First-principles data

Within DFT (r2SCAN), SrV₂O₄ in Cmcm, #63 (using the CaV₂O₄ cell parameters) is found to have an elastic Debye temperature of 738.5 K.

zinc aluminate (ZnAl₂O₄) in P4̄2m, #111 was studied in MACE-MPA-0 (machine-learned potential), where its bulk modulus equals 111 GPa. Experiment gives ZnAl2O4 (spinel, Fd-3m) a bulk modulus of 207 GPa (single crystal, 298 K, adiabatic, Brillouin scattering).

Mg₃Y₄Ag in P4/mmm, #123 (-1% isotropic strain within the (110) plane) was studied in MS-B86bl, where its density of states within about 0.2 eV of the Fermi level equals 0.990 states/eV per atom.

Within DFT-PBEsol, Pd7Au2 in P-31m is found to have a lattice constant a of 4.798 Å, a lattice constant c of 6.800 Å, a density of 13.95 g/cm³ and a mean distance to the nearest neighbour of 2.747 Å.

TiAu₂ in I4/mmm, #139 ([100], [001] shear strain component = +2.4%) was studied in DFT-PBEsol, where its computed band gap equals 0.00 eV.

Ti2Ag3 in Cmcm was studied in PET-OMat-S (machine-learned potential), where its formation energy equals 0.05 eV/atom.

Within DFT-PBEsol, Zr2MnPt9 in P4/mmm is found to have a magnetic moment of 0.37 μB/atom.

Pt₅Ni in P4/mmm, #123 (spin polarization neglected) was studied in DFT (r2SCAN), where its volume equals 14.5 Å³/atom.

Within MACE-MPA-0 (machine-learned potential), Pd5AuIn4 in P4/mmm (+3% biaxial strain in the (100) plane) is found to have an energy relative to the unstrained cell of 2.736 meV/atom and a mean in-plane stress, positive in tension of 0.978 GPa.

Within DFT-PBEsol, NaLi2CrO4 in I-42m (at 7.5 GPa) is found to have a density of states within about 0.2 eV of the Fermi level of 0.486 states/eV per atom, a spin polarisation near the Fermi level of 100 % and a largest spin moment on one atom of 0.904 μB.

Within r²SCAN+D3(BJ), C₁₆H₁₀CdN₄O₂ in P1̄, #2 (remark: without LO-TO splitting) is found to have a highest zone-center phonon of 3202 cm-1.

anticotunnite lithia was studied in MVS, where its computed band gap equals 7.26 eV. Measurements on Li2O (Fm-3m) find a band gap of 8.0 eV.

CdZn3O4 in Cm was studied in DFT-PBEsol, where its elastic Debye temperature equals 325.2 K.

Within MACE-MPA-0 (machine-learned potential), CaCd in Pnma is found to have a bulk modulus of 27 GPa.

Within DFT (LDA), D1a WNi₄ is found to have a formation energy of -0.15 eV/atom.

Within hybrid DFT (HSE06), Na₂AgTlF₆ in R3, #146 (under an applied pressure of 2.5 GPa) is found to have an electron effective mass of 0.60 m_e.